With PBEsol, we obtain for Ca6IrO (space group P-31m, #162) a V/N of 30.8 A^3/atom.
With r²SCAN+D3(BJ), we obtain for C2H8ClN (space group C2/m, #12) a V/N of 9.2 A^3/atom.
With SevenNet-l3i5 (machine-learned potential), we obtain for Hf2TiVO8 (space group Pmm2, #25) (at 3 GPa) a V/N of 12.7 A^3/atom.
With MACE-MPA-0 (machine-learned potential), we obtain for Sc4TiNi5 (space group P4/mmm) a V/N of 15.5 A^3/atom.
Calculations on C6Cl2N2S4 (space group P2_1/c, #14) (at 4 GPa) with rVV10 yield a V/N of 14.3 A^3/atom. When C6Cl2N2S4 (P21/c) at ambient pressure is measured, the volume is 16.90 Å³/atom (293 K, diffraction).
Calculations on LaScAl2O6 (space group P4/mmm) with PBEsol yield a V/N of 10.1 A^3/atom.
Calculations on MoNi4 (space group R-3m, #166) with EAM (force field) yield a V/N of 12.1 A^3/atom. In the lab, MoNi4 (I4/m) shows a volume of 11.66 Å³/atom (diffraction).
With HISS, we obtain for Mn6NiAs2 (space group P-62m, #189) (remark: doubtful) a V/N of 17.7 A^3/atom.
With HSE06, we obtain for Cd6STe5 (space group P3m1, #156) a V/N of 33.7 A^3/atom.
With PET-OMat-S+D3(BJ) (machine-learned potential), we obtain for SnCl2F (space group I4/mmm, #139) (at 4 GPa) a V/N of 27.2 A^3/atom.
Calculations on TeS2 (tellurium disulfide) (space group P6_3/mmc, #194) with r²SCAN+D3(BJ) yield a V/N of 24.5 A^3/atom.
Calculations on SnSTe (space group P2/m) with r²SCAN+rVV10 yield a V/N of 28.0 A^3/atom.
With vdW-DF3-opt2, we obtain for L12 Pt3Al (-0.8% biaxial strain in the (110) plane) a V/N of 14.7 A^3/atom.
Calculations on HfSn3Se8 (space group P-3m1) with LDA yield a V/N of 24.7 A^3/atom.
With PBEsol, we obtain for W2Mo2CrN5 (space group P-6m2, #187) (P3m1 order with 18% unlike pairs) a V/N of 9.6 A^3/atom.
Calculations on Zr2RuGe2 (space group P4/mbm) (-1% uniaxial strain along [110]) with PBEsol yield a V/N of 17.0 A^3/atom.